{"formula": "Pb2ZrTiO6", "sg": "P4/mmm", "xc": "HSE06", "calculated direct band gap [eV]": 3.349}
{"formula": "cotunnite HfO2", "case": "(100) biaxial strain, ε = -1.5%", "xc": "r²SCAN", "calculated direct band gap [eV]": 3.745, "experiment": "unstrained HfO2 (monoclinic, P21/c): smallest direct gap 5.61 eV (powder, 300 K, diffuse reflectance)"}
{"formula": "ordered Hf0.75Ti0.25Se2", "case": "two-dimensional structure, in-plane uniaxial ε = -0.5%, ⊥ shortest lattice translation", "xc": "PBE", "calculated direct band gap [eV]": 0.201}
{"formula": "α-BeO4S", "case": "uniaxial [110] strain of -3%", "xc": "GW (G₀W₀@PBEsol)", "calculated direct band gap [eV]": 10.59}
{"formula": "Li2InScO4", "sg": "P-3m1", "xc": "PBE", "calculated direct band gap [eV]": 2.397}
{"formula": "Ga5AlN6", "sg": "R3", "case": "-2.4% biaxial strain in the (0001) plane", "xc": "LDA", "calculated direct band gap [eV]": 2.499}
{"formula": "orthorhombic ordered Ga0.75Al0.25As", "sg": "Pmm2", "xc": "HSE06@PBE", "calculated direct band gap [eV]": 1.567, "experiment": "Ga0.75Al0.25As (alloy, F-43m): band gap 1.81 eV (film, 300 K, direct, reflectivity)"}
{"formula": "alpha-SeSn", "sg": "Pnma", "case": "uniaxial [100] strain of +1.5%", "xc": "LDA", "remark": "doubtful: the k-points may have missed a band edge, or a crossing of bands", "calculated direct band gap [eV]": 0.710, "experiment": "unstrained SeSn (orthorhombic (GeS-type, Pnma)): smallest direct gap 1.07 eV (single crystal, 20 K, photoreflectance)"}
{"formula": "rhombohedral AlInSe3", "sg": "R-3", "xc": "WC", "remark": "doubtful: the gap is so narrow that the bands may be crossed or inverted", "calculated direct band gap [eV]": 0.281}
{"formula": "hexagonal BrLi", "sg": "P6_3/mmc", "case": "(10-10) biaxial strain, ε = -3%", "xc": "PBE0", "calculated direct band gap [eV]": 6.919, "experiment": "unstrained BrLi (NaCl structure, Fm-3m): band gap 7.6 eV"}
{"formula": "ZnSO4", "sg": "I-4", "xc": "HSE06@PBE", "calculated direct band gap [eV]": 6.860}
{"formula": "tetragonal Ge2HfO6Zr", "sg": "P4/mmm", "xc": "HSE06@PBE", "calculated direct band gap [eV]": 2.757}
{"formula": "trigonal AlAsGaSb", "sg": "P3m1", "case": "uniaxial [0001] strain of +1.6%", "xc": "LDA", "calculated direct band gap [eV]": 0.303}
{"formula": "cubic CsPbBr3", "sg": "Pm-3m", "xc": "GW (G₀W₀@LDA)", "calculated direct band gap [eV]": 2.480}
{"formula": "monoclinic GeMg2O6Si", "sg": "Cc", "case": "biaxially strained by +2.4% in the (010) plane, cell otherwise fixed", "xc": "WC", "calculated direct band gap [eV]": 3.238}
{"formula": "rhombohedral ordered In0.5Al0.5N", "sg": "R3m", "case": "external pressure of 1.5 GPa", "xc": "WC", "calculated direct band gap [eV]": 0.905, "experiment": "In0.5Al0.5N (alloy, wurtzite, P63mc): optical gap 2.56 eV (film, sputtered on sapphire, degenerate n-type 10^20-10^21 cm-3, Burstein-Moss shifted)"}